Calculated properties

Within r²SCAN+D4, GeSb4S4 (space group P-3m1) (remark: only rough, in a semimetal) is found to have a ratio of the second-largest to the largest principal plasma energy of 1.
Ni2FeGa (space group Fm-3m) was studied in G₀W₀@PBEsol, where its electron lifetime at 2 eV (G0W0 on PBEsol) equals 2.4 fs, its electron inelastic mean free path at 2 eV (G0W0 on top of PBEsol) equals 2.4 nm, its electron inelastic mean free path at 5 eV (G0W0 on top of PBEsol) equals 1.3 nm, its inelastic lifetime τ of 2 eV holes from PBEsol-based G0W0 equals 2.5 fs, its PBEsol+G₀W₀ inelastic mean free path (IMFP) of 2 eV holes equals 0.3 nm and its ratio of majority-spin to minority-spin electron inelastic mean free paths at 2 eV (G0W0 on PBEsol) equals 5.8.
Within HSE06 hybrid DFT, chalcopyrite CuGaTe2 is found to have a largest eigenvalue of the κ_l tensor at 300 K (HSE06 + BTE) of 10.24 W m⁻¹ K⁻¹.
Be2GeSiP4 (space group I-4) (element: Be, site: Be2) was studied in BSE on r²SCAN, where its energy of the first Be K-edge peak below the conduction band minimum (BSE) equals -2.4 eV and its X-ray linear dichroism (XLD) at the beryllium K edge equals 1.50 Mb.
TaMo5 (space group C2/m) was studied in r²SCAN+rVV10, where its computed band-gap energy equals 0.0 eV.
Within a learned potential, harmonic, on a structure that the potential relaxed and DFT didn't, Ba2MgWO6 (space group Fm-3m) (element: Mg) is found to have a MLIP-predicted lowest ω_opt(Γ) (< 0 if imaginary) of 127 cm-1, a maximum phonon frequency at Γ from a machine-learned interatomic potential (no NAC) of 823 cm-1, a lowest cell-doubling zone-boundary phonon frequency (MLIP, imaginary modes shown as negative) of 82 cm-1, a MLIP minimum phonon frequency ω_min (negative if imaginary, otherwise 0) of 0 cm-1, a highest phonon frequency from a machine-learned interatomic potential of 823 cm-1 and an average vibrational frequency calculated with a machine-learned force field of 329 cm-1. As measured, it has a highest zone-centre phonon of 807 cm⁻¹ (300 K, Raman spectroscopy).
TiV3 (space group Cmmm) was studied in DFT (PBEsol), where its magnetic moment equals 0.0 μB/atom.
PdAg5 (space group Cmmm) (gap: HSE06) was studied in an index that was given by hand (remark: with an index that was given by hand), where its two-pitch best-focus delta of the mask equals 16.7 nm, its thickness needed to block 193 nm light to OD 3 equals 95 nm, its image contrast of the mask's dense lines equals 95.5 %, its 193 nm refractive index (RI) of the film equals 0.84 and its k_film(193 nm) equals 1.20.
the CsErCdTe3(130) surface (space group Cmcm) was studied in r2SCAN meta-GGA, where its γ_surf equals 0.3 J/m².
the OsSbS(010) surface (space group P21/c) was studied in r²SCAN+rVV10, where its ionization potential equals 5.0 eV.
Within r2SCAN meta-GGA, La3RhSe2 (space group Immm) (spin-orbit: if heavy) is found to have a r2SCAN logarithmically averaged phonon energy ħω_log, with the spin-orbit coupling correction if any of 9.0 meV, a r2SCAN London penetration depth λ_L in the clean limit, including any SOC correction of 86 nm, an intrinsic coherence length ξ_0 (r²SCAN, SOC-corrected where applicable) of 366 nm and a λ × mean-squared phonon energy from r2SCAN (SOC correction included, if any) of 59 meV².
Within r²SCAN with the gap of HSE06, with independent particles, NaCu2O2 (space group Pnma) is found to have a k_film(365 nm) of 0.41 and a 365 nm refractive index (RI) of the film of 2.65.
YAgTe2 (space group P-421m) (temperature: 300) was studied in Boltzmann equation in the hybrid HSE06, where its average κ_L at 300 K (HSE06, BTE) equals 1.13 W m⁻¹ K⁻¹, its HSE06-BTE phonon thermal conductivity at 300 K, minimised over all directions equals 1.12 W m⁻¹ K⁻¹, its ratio of largest to smallest principal lattice thermal conductivity at 300 K from the phonon Boltzmann equation at the HSE06 level equals 1.01, its mean relative phonon linewidth at 300 K (BTE, HSE06) equals 4.48 % and its off-diagonal fraction κ_OD/κ_L at 300 K from phonon Boltzmann transport at the HSE06 level equals 14.03 %.
CdGa4As4Se (space group R3m) was studied in perturbation theory (r²SCAN), where its AMSET input high-frequency relative permittivity equals 10.9.
La3HfBi5 (space group P63/mcm) was studied in r²SCAN+rVV10, where its mean atomic volume equals 30 A^3/atom. As measured, it has a volume of 29.77 Å³/atom (293 K, diffraction).
Within r2SCAN meta-GGA, Ba2Mg(BO3)2 (space group R-3m) is found to have a formation energy of -3.0 eV per atom.
Within r2SCAN meta-GGA, olivine-type BeAl2O4 is found to have a ρ_calc of 3.71 g/cc, an energy above the convex hull of competing phases of -16 meV atom⁻¹ and a cohesive energy of 6.42 eV per atom. In experiments on it, the density is 3.7 g/cm³ (chrysoberyl, mineral specific gravity).
Within G₀W₀@r²SCAN, Ti2Ga3 (space group P4/m) is found to have a G0W0 quasiparticle lifetime of electrons 2 eV above the Fermi level of 5.01 fs, an electron inelastic mean free path λ at 2 eV in the G0W0 approximation of 1.1 nm, an electron inelastic mean free path λ at 5 eV in the G0W0 approximation of 0.6 nm, a G0W0 hole lifetime at 2 eV of 5.5 fs and a hole IMFP at 2 eV (G0W0) of 2.1 nm.
Within r2SCAN meta-GGA, the Ba4UN4(001) surface (space group C2/m) is found to have a γ_surf of 0.2 J/m².
cubic BaZrO3 (space group Pm-3m) was studied in r2SCAN meta-GGA, where its total (electronic + ionic) dielectric constant equals 54. When BaZrO3 (Pm-3m) is measured, the static permittivity is 40 (cubic perovskite, ceramic, 10 K, dielectric spectroscopy).
TbNiIn2 (space group Cmcm) was studied in r²SCAN+rVV10, where its shear elastic modulus equals 47 GPa and its elastic modulus equals 121 GPa.
SrCaSn (space group Pnma) was studied in HSE06 hybrid DFT, where its computed smallest direct band-gap energy E_g,dir equals 0.67 eV, its computed band gap including spin-orbit coupling equals 0.63 eV, its ρ_calc equals 3.87 g/cc and its energy above the convex hull of competing phases equals -35 meV atom⁻¹.
Ca3Ge2P4 (space group P21/c) was studied in r²SCAN+rVV10, where its ρ_calc equals 3.21 g/cc, its energy above the convex hull of competing phases equals -43 meV atom⁻¹ and its cohesive energy equals 4.17 eV per atom.
Within a device simulation on DFT inputs, Bi4(P2Se6)3 (space group P21/c) (wavelength: 630, thickness: 600, diameter: 10, bias: 0.5, gap: HSE06, bands: semilocal, electron mobility: 10) (remark: with an input set by hand) is found to have an electron mobility (μ_e) in the PD of 10.0 cm²/Vs.
SrCa3Cu (space group P21/m) was studied in r2SCAN meta-GGA, where its ρ(300 K) for 8 nm × 8 nm wire (r2SCAN, SOC-corrected where applicable) equals 36.1 uOhm cm, its τ_Drude (300 K, r2SCAN, SOC-corrected where applicable) equals 23.6 fs, its r2SCAN Ziman electron-phonon resistivity at 77 K, SOC-corrected where applicable equals 4.74 uOhm cm, its plasma energy ħω_p calculated with r2SCAN, including any SOC shift equals 3.02 eV, its r2SCAN phonon-limited temperature coefficient of resistivity α at 300 K with any correction for spin-orbit coupling equals 0.345 % per K and its resistivity anisotropy ρ_max/ρ_min equals 1.36.
Zr2Se3 (space group C2/m) was studied in G₀W₀@r²SCAN, where its G0W0 quasiparticle lifetime of electrons 2 eV above the Fermi level equals 2.9 fs, its electron inelastic mean free path λ at 2 eV in the G0W0 approximation equals 0.7 nm, its electron inelastic mean free path λ at 5 eV in the G0W0 approximation equals 0.7 nm, its G0W0 hole lifetime at 2 eV equals 15.3 fs and its hole IMFP at 2 eV (G0W0) equals 5.3 nm.
Sr2AlSi3 (space group Imm2) was studied in r2SCAN meta-GGA, where its shear elastic modulus equals 40 GPa and its elastic modulus equals 96 GPa.
Within HSE06, of the electrons alone, at long wavelengths, ZrSnO4 (space group Cmmm) is found to have a n_max − n_min of 0.135 and a real part of the refractive index of 2.018.
Y2ReTc3 (space group P63/mmc) was studied in r2SCAN meta-GGA, where its formation energy equals -0.2 eV per atom.
Within r2SCAN meta-GGA, Ca2GeSiN4 (space group Pc) is found to have a ρ_calc of 3.83 g/cc, an energy above the convex hull of competing phases of 0 meV atom⁻¹ and a cohesive energy of 5.11 eV per atom.
the Sc2AsSe(10-12) surface (space group P63/mmc) was studied in r2SCAN meta-GGA, where its γ_surf equals 1.1 J/m².
Within the Boltzmann equation for a metal (r²SCAN, scaled by Ziman's formula, with PBEsol's spin-orbit correction), Sn3Te (space group P4/mmm) is found to have a r2SCAN Ziman electron-phonon resistivity at 77 K, SOC-corrected where applicable of 5.07 uOhm cm.